formula & space group & method & result & expt. \\
\hline
Hf2TiNbGe2 & P-4m2 & DFT-r2SCAN & ρ 9.941 g/cm^3; avg. NN distance r$_{NN}$ 2.733 angstrom; a-axis lattice constant 3.797 angstrom; length of lattice vector c 7.449 angstrom; average distance from the Hf site to its 5 nearest neighbors 2.787 angstrom & - \\
CdLaSn & P6$_3$/mmc, No. 194 & DFT-r2SCAN & ρ 7.304 g/cm^3; avg. NN distance r$_{NN}$ 3.046 angstrom; a-axis lattice constant 4.901 angstrom; length of lattice vector c 8.087 angstrom; average distance from the Cd site to its 3 nearest neighbors 2.830 angstrom & - \\
LaCuTe$_2$ & Pmma, No. 51 & DFT-r2SCAN & ρ 5.696 g/cm^3; avg. NN distance r$_{NN}$ 2.830 angstrom; a-axis lattice constant 6.442 angstrom; cell parameter along the b axis 6.399 angstrom; length of lattice vector c 6.472 angstrom; mean radius of the first coordination shell around the tellurium site 2.975 angstrom & - \\
LuNi$_4$Au & F$\bar{4}$3m, No. 216 & DFT-r2SCAN & ρ 12.56 g/cm^3; avg. NN distance r$_{NN}$ 2.551 angstrom; a-axis lattice constant 6.845 angstrom; average distance from the Lu site to its 16 nearest neighbors 2.870 angstrom & a = 6.948 Å (MgSnCu4 type, X-ray powder diffraction) \\
LiThNTe & R-3m & DFT-r2SCAN & ρ 7.320 g/cm^3; avg. NN distance r$_{NN}$ 2.474 angstrom; a-axis lattice constant 4.182 angstrom; length of lattice vector c 34.20 angstrom; average distance from the Te site to its 4 nearest neighbors 2.686 angstrom & - \\
Cs$_3$RbPd$_2$Te$_4$ & C2, No. 5 & DFT-r2SCAN & ρ 5.243 g/cm^3; avg. NN distance r$_{NN}$ 3.125 angstrom; a-axis lattice constant 9.327 angstrom; cell parameter along the b axis 11.17 angstrom; length of lattice vector c 8.170 angstrom; β (conventional cell) 116.1 ° & - \\
pyrite-type PtP$_2$ & - & DFT-PBEsol & ρ 9.248 g/cm^3; avg. NN distance r$_{NN}$ 2.254 angstrom; a-axis lattice constant 5.694 angstrom; average distance from the P site to its 4 nearest neighbors 2.338 angstrom & density 9.238 g/cm³ (300 K), a = 5.694 Å (C2, powder, X-ray diffraction) \\
Nb2Rh2BiSb & P-4m2 & DFT-r2SCAN & ρ 9.803 g/cm^3; avg. NN distance r$_{NN}$ 2.687 angstrom; average distance d$_{avg}$ from Sb to the 4 nearest atoms 2.639 angstrom; average distance d$_{avg}$ from Bi to the 4 nearest atoms 2.782 angstrom & - \\
Cu$_2$In$_2$STe$_3$ & C2, No. 5 & DFT-r2SCAN & ρ 5.762 g/cm^3; avg. NN distance r$_{NN}$ 2.469 angstrom; a-axis lattice constant 13.54 angstrom; cell parameter along the b axis 6.049 angstrom; length of lattice vector c 6.068 angstrom; β (conventional cell) 116.6 ° & - \\
TiFe2Al & Fm-3m & DFT-r2SCAN & ρ 6.375 g/cm^3; avg. NN distance r$_{NN}$ 2.508 angstrom; a-axis lattice constant 5.793 angstrom; average distance from the Ti site to its 8 nearest neighbors 2.508 angstrom & a = 5.881 Å (polycrystal, Guinier X-ray powder diffraction) \\
Na$_6$OTe$_2$ & Fm$\bar{3}$m, No. 225 & DFT-r2SCAN & ρ 3.046 g/cm^3; avg. NN distance r$_{NN}$ 2.457 angstrom; a-axis lattice constant 9.626 angstrom; mean radius of the first coordination shell around the sodium site 2.185 angstrom & - \\
Ag$_2$FeSiS$_4$ & Fmm2, No. 42 & DFT-PBEsol & ρ 4.497 g/cm^3; avg. NN distance r$_{NN}$ 2.257 angstrom; a-axis lattice constant 7.384 angstrom; cell parameter along the b axis 7.387 angstrom; length of lattice vector c 11.59 angstrom; average distance from the Si site to its 4 nearest neighbors 2.160 angstrom & Ag2FeSiS4 (monoclinic): density 4.242 g/cm³ (single crystal, calculated from X-ray cell) \\
ZrSnS$_3$Te & P3m1, No. 156 & r2SCAN+D3(BJ) & ρ 4.763 g/cm^3; avg. NN distance r$_{NN}$ 2.639 angstrom; a-axis lattice constant 3.765 angstrom; length of lattice vector c 12.32 angstrom; average distance from the Zr site to its 6 nearest neighbors 2.585 angstrom & - \\
Zn5Cu4 & I4/mmm & DFT-r2SCAN & ρ 8.492 g/cm^3; avg. NN distance r$_{NN}$ 2.552 angstrom; a-axis lattice constant 8.131 angstrom; length of lattice vector c 3.438 angstrom; average distance from the Zn site to its 12 nearest neighbors 2.627 angstrom & - \\
Mg$_3$Si$_2$ & P4/mbm, No. 127 & DFT-r2SCAN & ρ 2.252 g/cm^3; avg. NN distance r$_{NN}$ 2.607 angstrom; a-axis lattice constant 6.890 angstrom; length of lattice vector c 4.009 angstrom; mean radius of the first coordination shell around the magnesium site 2.838 angstrom & - \\
SrLaAgIn & F-43m & DFT-PBEsol & ρ 6.416 g/cm^3; avg. NN distance r$_{NN}$ 3.355 angstrom; a-axis lattice constant 7.748 angstrom; average distance from the Sr site to its 8 nearest neighbors 3.355 angstrom & - \\